DFT results

* NaLiAu2Pb2Te4 (P2), -3% uniaxial strain along [100], other dimensions held: hybrid DFT (HSE06) lowest zone-centre optic mode frequency (negative when imaginary) 23.03 cm⁻¹
* Ca3Zn3BiAs2H3 (R3): DFT (PBEsol) average volume per atom 17.6 Å^3/atom
* Be4CdTe5 (I-4m2), -0.8% [001] uniaxial strain: PET-OMat-S (machine-learned potential) (remark: without LO-TO splitting) highest-frequency Γ mode without LO–TO splitting 506 cm⁻¹
* InBN2 (P-4m2), uniaxially strained by +3% along [001], zero transverse strain: mBEEF theoretical minimum direct band gap 0.856 eV
* MnGa4 (Im-3m): MVS electronic density of states near the Fermi level (within about 0.4 eV) 0.243 states/eV per atom, highest spin moment of any atom 2.317 μ_B [measured: ordered moment = 0.8 μB (for Mn, at 1.5 K, by neutron powder diffraction, on a polycrystal)]
* La2IrCuC (P4/mmm): r2SCAN+rVV10 electronic density of states near the Fermi level (within about 0.2 eV) 0.402 states/eV per atom
* Mg4ZnO5 (Immm), ε_biax = -3% in the (010) plane, all other strains zero: DD-PBE0 theoretical minimum direct band gap 7.163 eV
* TaW4 (R-3m), ε_biax = +2% in the (11-20) plane, all other strains zero: hybrid DFT (HSE06) lowest zone-centre optic mode frequency (negative when imaginary) 158.0 cm⁻¹
* NbAu (P21/m): r2SCAN+SOC electronic density of states near the Fermi level (within about 0.2 eV) 0.828 states/eV per atom, average Fermi velocity 4.816 10⁵ m/s
* Ni3Sn4 (C2/m): DFT (PBEsol) theoretical band gap 0.00 eV [measured: band gap = 0 eV (metallic, no gap)]
* Na2TeO3 (P321): DFT (r2SCAN) average volume per atom 15.4 Å^3/atom [measured: Na2TeO3 (P21/c): volume = 14.67 Å³/atom (diffraction)]
* TaGe2 (I4/mmm): PET-OMat-S (machine-learned potential) average volume per atom 16.5 Å^3/atom [measured: TaGe2 (P6222): volume = 15.79 Å³/atom (diffraction)]
* Sr2ZrTiO6 (C2/m), +0.8% isotropic strain within the (001) plane: rMS-RPBEl average volume per atom 13.5 Å^3/atom
* Ba2AuP (Fm-3m), -1.5% isotropic strain within the (111) plane: PBEsol+D3 energy relative to the unstrained structure 3.418 meV/atom, direction-averaged in-plane stress σip (positive for tension) -1.278 GPa
* GaB4P4Sb (Imm2): hybrid DFT (HSE06) (remark: doubtful) theoretical minimum direct band gap 0.375 eV
* MgDyAlPb2 (P3m1): PET-OMat-S (machine-learned potential) (remark: without LO-TO splitting) highest-frequency Γ mode without LO–TO splitting 214 cm⁻¹